BaSi4O9 (P-6c2) was studied in G0W0 with spin-orbit coupling, where its calculated E_g equals 7.65 eV. In the lab, AgGaTe2 (I-42d) shows a band gap of 1.15 eV. chalcopyrite silver gallium ditelluride was studied in r2SCAN meta-GGA, where its calculated E_g equals 0.74 eV. chalcopyrite MgP2Sn was studied in r2SCAN meta-GGA, where its calculated E_g equals 1.76 eV. Within DD-r2SCANH with spin-orbit coupling, CuGa3P2Te2 (P-4m2) is found to have a calculated E_g of 0.92 eV.